Calculated properties

When γ-TaNO is calculated with MACE-MPA-0+D3(BJ) (machine-learned potential), the volume is 14 Å³/atom. Experimentally, it has a volume of 13.51 Å³/atom (diffraction). When A15 Nb₃Pb is calculated with r²SCAN, the volume is 19 Å³/atom. Measurements on Nb3Pb (Pm-3n) find a volume of 18.96 Å³/atom (diffraction). When TiMoN (space group Imma, no. 74) is calculated with PET-OMat-S (machine-learned potential), the volume is 12 Å³/atom. When Hf2Ti2NbC5 (space group Imm2) is calculated with r²SCAN, the volume is 11 Å³/atom. When K4SeTe (space group R-3m) is calculated with GGA-PBEsol, the volume is 40 Å³/atom. We ran r²SCAN+rVV10 on sinoite (disilicon dinitride oxide) and found that its volume is 12 Å³/atom. Experimentally, it has a volume of 11.76 Å³/atom (diffraction). We ran GGA-PBE on Cu₃TaSeS₃ (space group R3m, no. 160) and found that its volume is 22 Å³/atom. When Li₃Al₂GaO₆ (space group C2/m, no. 12) is calculated with r²SCAN, the volume is 8 Å³/atom. When CaZn2As2 (space group P-3m1) is calculated with GGA-PBE, the volume is 21 Å³/atom. As measured, it has a volume of 21.03 Å³/atom (diffraction). We ran MACE-MPA-0 (machine-learned potential) on MnP-type nickel germanide and found that its volume is 14 Å³/atom. Measurements on it find a volume of 13.40 Å³/atom (diffraction). When In₂AlSb₃ (space group I4̄m2, no. 119) is calculated with SevenNet-0 (machine-learned potential), the volume is 34 Å³/atom. We ran PET-MAD-S 1.6 (machine-learned potential) on CuPt-ordered Ga₂PAs and found that its volume is 21 Å³/atom.